{"compound": "RbKPd2F6", "space_group": "Pmma", "method": "r²SCAN", "D_calc [g/cm^3]": 4.79, "signed distance to the hull of all other phases (positive above) [meV atom⁻¹]": -2, "cohesive energy per atom [eV per atom]": 3.64}
{"compound": "tetragonal KAuSe2", "space_group": "#127", "experimental value": "volume = 27.16 Å³/atom (diffraction)", "method": "r²SCAN", "average volume per atom [Å³ per atom]": 27.9}
{"compound": "Dy2Pd2Pb", "space_group": "P4/mbm", "method": "PBE", "D_calc [g/cm^3]": 10.88, "signed distance to the hull of all other phases (positive above) [meV atom⁻¹]": -40, "density of states at the Fermi level [per eV per atom]": 0.57}
{"compound": "orthorhombic Ge3N4 (germanium(IV) nitride)", "space_group": "#65", "method": "r²SCAN", "average volume per atom [Å³ per atom]": 10.3}
{"compound": "TaON", "space_group": "Pmn21", "experimental value": "TaON (P21/c): volume = 10.66 Å³/atom (diffraction)", "method": "r²SCAN", "average volume per atom [Å³ per atom]": 11.8}
{"compound": "orthorhombic CeAcSc2O6", "space_group": "#26", "method": "r2SCAN+U", "average volume per atom [Å³ per atom]": 13.6}
{"compound": "orthorhombic CsTlSrTe3", "space_group": "#63", "method": "PBE", "D_calc [g/cm^3]": 5.00, "signed distance to the hull of all other phases (positive above) [meV atom⁻¹]": 43, "cohesive energy per atom [eV per atom]": 2.86}
{"compound": "SrBiS2F", "space_group": "P4/nmm", "experimental value": "optical gap = 1.07 eV (at an unstated temperature, by optical absorption, on a powder)", "method": "HSE06", "calculated Eg (direct) [eV]": 1.23}
{"compound": "CsYBr3", "space_group": "P63/mmc", "method": "r2SCAN+rVV10", "D_calc [g/cm^3]": 4.31, "signed distance to the hull of all other phases (positive above) [meV atom⁻¹]": 99, "cohesive energy per atom [eV per atom]": 3.84}
{"compound": "KLa2Cu2As3", "space_group": "P63/mmc", "method": "r²SCAN", "average volume per atom [Å³ per atom]": 25.0}
{"compound": "rhombohedral GdScN2", "space_group": "#166", "method": "PBE", "average volume per atom [Å³ per atom]": 13.4}
{"compound": "tetragonal Sr3TiTcO7", "space_group": "#107", "method": "r2SCAN linear response, mean field", "mean-field Néel temperature T_N from linear-response theory [K]": 1167}
{"compound": "orthorhombic Pt5S4I2", "space_group": "#71", "method": "rev-vdW-DF2", "ΔEf [eV per atom]": -0.28}
{"compound": "cubic RbPaO3", "space_group": "#221", "method": "r²SCAN", "D_calc [g/cm^3]": 7.19, "signed distance to the hull of all other phases (positive above) [meV atom⁻¹]": -161, "cohesive energy per atom [eV per atom]": 6.49}
{"compound": "monoclinic NaLu2HF6", "space_group": "#12", "method": "HSE06", "calculated bandgap energy [eV]": 6.91}
{"compound": "rhombohedral Na2RuSbO6", "space_group": "#148", "method": "r²SCAN", "calculated Eg (direct) [eV]": 1.09}